DFT results

orthorhombic InBiBa<sub>2</sub>S<sub>5</sub> [Cmc2<sub>1</sub>] by r2SCAN+rVV10, corrected for spin-orbit coupling -> theoretical minimum direct band gap 2.10 eV
orthorhombic ScNdO<sub>3</sub> [Pnma] by rev-vdW-DF2 (remark: 4f levels left out) -> theoretical minimum direct band gap 4.35 eV; vs experiment: ScNdO3 (Pnma): band gap 5.52 eV (film, ellipsometry)